{"formula": "orthorhombic Na2Pd3", "sg": "Immm, No. 71", "xc": "r2SCAN", "volume [Å³/atom]": 20.3}
{"formula": "tetragonal ordered Sc0.2In0.8N", "sg": "I-4m2, No. 119", "xc": "revPBE0", "computed smallest direct gap [eV]": 1.901}
{"formula": "rhombohedral Sb2S2Te", "sg": "R-3m, No. 166", "case": "+1.5% biaxial strain parallel to (0001)", "xc": "r2SCAN+D3(BJ)", "energy relative to the unstrained cell [meV/atom]": 3.476, "mean in-plane stress, positive in tension [GPa]": 1.386}
{"formula": "hexagonal LiO", "sg": "P-62m, No. 189", "xc": "r2SCAN", "lattice constant a [Å]": 5.307, "lattice constant c [Å]": 3.953, "density [g/cm³]": 2.371, "mean distance to the nearest neighbour [Å]": 1.759, "measured": "LiO (hexagonal, P63/mmc): density 2.31 g/cm³ (298 K)"}
{"formula": "trigonal BaLa", "sg": "P-3m1, No. 164", "xc": "r2SCAN", "resistivity times mean free path, ρλ (along c) [10⁻¹⁶ Ω m²]": 22.51}
{"formula": "monoclinic MgNi2O3", "sg": "C2/m, No. 12", "xc": "rigid-ion Morse (force field)", "volume [Å³/atom]": 9.3}
{"formula": "Nb2PtCu", "sg": "I4/mmm", "xc": "HSE06", "lowest optical phonon at the zone centre (negative if imaginary) [cm⁻¹]": 116.3}
{"formula": "hexagonal TaGe2", "sg": "P6_222, No. 180", "case": "external pressure of 15 GPa", "xc": "HSE12s", "volume [Å³/atom]": 14.8, "measured": "TaGe2 (P6222) at ambient pressure: volume 15.79 Å³/atom (diffraction)"}
{"formula": "tetragonal KAuSe2", "sg": "P4/mbm, No. 127", "case": "-3% biaxial strain parallel to (100)", "xc": "HSE06", "lowest optical phonon at the zone centre (negative if imaginary) [cm⁻¹]": 18.10}
{"formula": "hexagonal BaNiO3", "sg": "P6_3mc, No. 186", "case": "-3% [11-20] uniaxial strain", "xc": "PBEsol", "energy relative to the unstrained cell [meV/atom]": 5.598, "uniaxial stress, positive in tension [GPa]": -4.683}
{"formula": "monoclinic Rb2PdAsP", "sg": "P2_1/m, No. 11", "case": "-2.4% biaxial strain parallel to (001)", "xc": "PBEsol", "energy relative to the unstrained cell [meV/atom]": 3.332, "mean in-plane stress, positive in tension [GPa]": -0.808}
{"formula": "Cd3Hg2Zn3S8", "sg": "P3m1", "xc": "PET-MAD-S 1.6+D3(BJ) (machine-learned potential)", "lowest optical phonon at the zone centre (negative if imaginary) [cm⁻¹]": 15.41}
{"formula": "Mg3Zr2", "sg": "R-3m", "xc": "TM", "volume [Å³/atom]": 22.8}
{"formula": "monoclinic Cs2TlInI4", "sg": "P2/m, No. 10", "xc": "HSE06", "volume [Å³/atom]": 51.6}
{"formula": "tetragonal Ba2CdWO6", "sg": "I4/m, No. 87", "case": "external pressure of 4 GPa", "xc": "HSE06", "computed smallest direct gap [eV]": 4.928}
{"formula": "C2Si3Ge5", "sg": "R3m", "xc": "PET-OMAD-S (machine-learned potential)", "bulk modulus [GPa]": 96}
{"formula": "tetragonal Ti3MoRh2", "sg": "P4/mmm, No. 123", "case": "lattice parameters set to Ti3MoCu2 values", "xc": "r2SCAN", "density of states within about 0.2 eV of the Fermi level [states/eV per atom]": 0.650, "Drude plasma energy (mean over directions) [eV]": 4.322, "Drude plasma energy (in the basal plane) [eV]": 4.649, "Drude plasma energy (along c) [eV]": 3.578, "resistivity times mean free path, ρλ (mean over directions) [10⁻¹⁶ Ω m²]": 11.47, "resistivity times mean free path, ρλ (in the basal plane) [10⁻¹⁶ Ω m²]": 9.601}
{"formula": "trigonal TeAsCl", "sg": "P3m1, No. 156", "xc": "PET-MAD-S 1.6+D3(BJ) (machine-learned potential)", "volume [Å³/atom]": 26.7}
{"formula": "hexagonal YAuGa", "sg": "P6_3/mmc, No. 194", "xc": "HSE06", "formation energy [eV/atom]": -0.89}
{"formula": "TiCoZn", "sg": "Cmcm", "xc": "HSE06", "density of states within about 0.2 eV of the Fermi level [states/eV per atom]": 0.402, "shear modulus (Hill average) [GPa]": 64.73, "Young's modulus (Hill average) [GPa]": 171.7, "Poisson's ratio (Hill average)": 0.326, "longitudinal speed of sound in a polycrystal [km/s]": 5.901, "transverse speed of sound in a polycrystal [km/s]": 2.998}
{"formula": "hexagonal Hf3In3Al2", "sg": "P-62m, No. 189", "xc": "HSE06", "formation energy [eV/atom]": -0.26}
{"formula": "trigonal InMnGaF6", "sg": "P312, No. 149", "case": "-1.5% biaxial strain parallel to (0001)", "xc": "r2SCAN", "magnetic moment [μB/atom]": 0.56}
{"formula": "tetragonal Sr2Ag2NiO2Se2", "sg": "I4/mmm, No. 139", "xc": "MS-PBEl", "remark": "doubtful", "volume [Å³/atom]": 18.4}
{"formula": "open-framework Si (Si24)", "xc": "LDA", "computed smallest direct gap [eV]": 0.517, "measured": "smallest direct gap 1.39 eV (powder, optical absorption edge)"}